First-principles data

According to vdW-DF3-opt2, Pb2SnSTe2 [P3m1, #156] (+1.6% equibiaxial strain in (0001)) has an energy relative to the unstrained cell of 3.059 meV/atom and a mean in-plane stress, positive in tension of 1.018 GPa.
At the hybrid DFT (HSE06) level, A15 Ta3Pt shows a density of states within about 0.4 eV of the Fermi level of 0.799 states/eV per atom and a highest zone-centre vibration of the computed cell of 273.3 cm⁻¹.
According to DFT-PBEsol, Rb2ZnGeS4 [I-42m] (remark: without LO-TO splitting) has a top optical phonon of 385 cm-1.
At the DFT (LDA) level, Ni2Al [Cmc21, #36] shows a volume of 11.3 Å³/atom.
According to r²SCAN+D3(BJ), Li2CdSnS4 [I-42m, #121] (+3% equibiaxial strain in (001)) has a mean electronic relative permittivity of 4.792, a long-wavelength refractive index (mean over directions) of 2.189 and a birefringence (extraordinary less ordinary index) of -0.112.
Experimentally, FePt (P4/mmm) at ambient pressure has a net moment of 1.7 μB/atom. According to hybrid DFT (HSE06), L10 iron platinum (under an applied pressure of 6 GPa) has a net moment of 1.82 μB/atom.
At the PET-MAD-S 1.6 (machine-learned potential) level, sodium hydrogen selenide (NaHSe) [Ama2, #40] (remark: without LO-TO splitting) shows a top optical phonon of 2374 cm-1.
According to DFT-PBEsol, GaSnIO6 [P312, #149] has a mean electron mass of 0.36 m_e.
According to DFT-PBEsol, Cu2PS4 [I-42m, #121] has an elastic constant C33 of 75.40 GPa, an elastic constant C44 of 29.46 GPa, a Poisson's ratio (Hill average) of 0.343, a longitudinal speed of sound in a polycrystal of 4.338 km/s, a transverse speed of sound in a polycrystal of 2.119 km/s and an elastic Debye temperature of 267.5 K.
According to hybrid DFT (HSE06), CsCaBN2 [I-4m2] has a theoretical band gap of 1.56 eV.
According to r²SCAN+rVV10, nickel disulfide (NiS2) [P-3m1, #164] (using the NiSe2 cell parameters) has a mean distance to the nearest neighbour of 2.322 Å and a mean distance from the S site to its 3 nearest neighbours of 2.322 Å.
According to MACE-MPA-0 (machine-learned potential), ordered PbSe0.5Te0.5 [P-3m1, #164] has an energy of formation of -0.38 eV/atom.
At the hybrid DFT (HSE06) level, Mg3Cd3Se2Te4 [P3m1, #156] ((0001) biaxial strain, ε∥ = +1%, ε⊥ = 0) shows a theoretical band gap of 1.74 eV.
At the DFT (r2SCAN) level, CaPd2P4 [I4/mmm, #139] shows a lattice constant a of 6.976 Å, a lattice constant c of 5.448 Å, a density of 4.719 g/cm³, a mean distance to the nearest neighbour of 2.367 Å and a mean distance from P to its 4 nearest neighbours of 2.276 Å.
According to DFT-PBEsol, Hf3VC2Si2 [P3m1, #156] has a lowest optical phonon at the zone centre (negative if imaginary) of 74.36 cm⁻¹.
At the MVS level, GaAl4Sb3As2 [R3m] shows a hole mass (harmonic mean over directions) of 0.291 m_e.
According to PET-OMat-S (machine-learned potential), Ni5Ag3 [Cmmm, #65] (using the Pd5Ag3 cell parameters) (remark: without LO-TO splitting) has a top optical phonon of 155 cm-1.
At the WC level, Cu2AuIn2 [P3m1, #156] shows a density of states within about 0.2 eV of the Fermi level of 0.257 states/eV per atom.
At the DFT-PBEsol level, MnW3B8 [Fmmm, #69] (remark: not the ground state; doubtful: the cell and its end members may not have kept one structure) shows an energy of mixing from MnB2 and WB2 in the P6/mmm structure of 8.842 meV/atom.
At the DFT (r2SCAN) level, Y4C2SSe [P-6m2, #187] shows a theoretical band gap of 0.25 eV.
At the SCAN+rVV10 level, CdZnSi2P4 [I-4, #82] shows a mean electron mass of 0.42 m_e.
According to DFT (r2SCAN), B7P2As3Sb2 [R3m] (+1.2% biaxial strain in the (11-20) plane) has a lattice constant a of 3.461 Å, a lattice constant c of 59.69 Å, a density of 4.911 g/cm³, a mean distance to the nearest neighbour of 2.062 Å, a shortest distance from Sb to its first shell of neighbours of 2.170 Å and a longest distance from Sb to its first shell of neighbours of 2.318 Å.
At the hybrid DFT (HSE06) level, MgCd5S6 [R3, #146] shows a theoretical smallest direct gap of 2.540 eV.
At the DFT (r2SCAN) level, Hg4Se3Te [Amm2] shows a density of 7.809 g/cm³, a mean distance to the nearest neighbour of 2.697 Å, a lattice constant a of 4.443 Å, a lattice constant b of 8.891 Å, a lattice constant c of 12.56 Å and a mean distance from Se to its 4 nearest neighbours of 2.696 Å.
According to DFT-PBEsol, Mg3Pb2HgS6 [P3m1, #156] has a theoretical band gap of 1.24 eV.
According to DFT (r2SCAN), LuSeCl [F-43m, #216] has an onset of strong absorption (10 per μm) of 3.650 eV, a reflectance at 589 nm of 18.76 %, a refractive index at 589 nm of 2.528, an extinction coefficient at 589 nm of 0.000, a refractive index at 193 nm of 2.192 and an extinction coefficient at 193 nm of 1.457.
At the SevenNet-l3i5 (machine-learned potential) level, ScInN2 [P-4m2] (+1.5% uniaxial strain along [001]) shows a volume of 15.3 Å³/atom.
At the rev-vdW-DF2 level, trigonal selenium ((0001) biaxial strain, ε∥ = -3%, ε⊥ = 0) shows an energy relative to the unstrained cell of 9.030 meV/atom and a mean in-plane stress, positive in tension of -1.557 GPa.
According to hybrid DFT (HSE06), TaW2Ru [C2/m, #12] has a volume of 15.7 Å³/atom.
At the SevenNet-l3i5 (machine-learned potential) level, BeZnS2 [Pmn21, #31] shows a lowest optical phonon at the zone centre (negative if imaginary) of 85.02 cm⁻¹.
According to DFT (r2SCAN), Mg3Y6Cu2Ni [Cmmm, #65] (-1% equibiaxial strain in (010)) (remark: without LO-TO splitting) has a top optical phonon of 228 cm-1.
According to hybrid DFT (HSE06), BaTlO6I [P312, #149] has a bulk modulus of 80 GPa.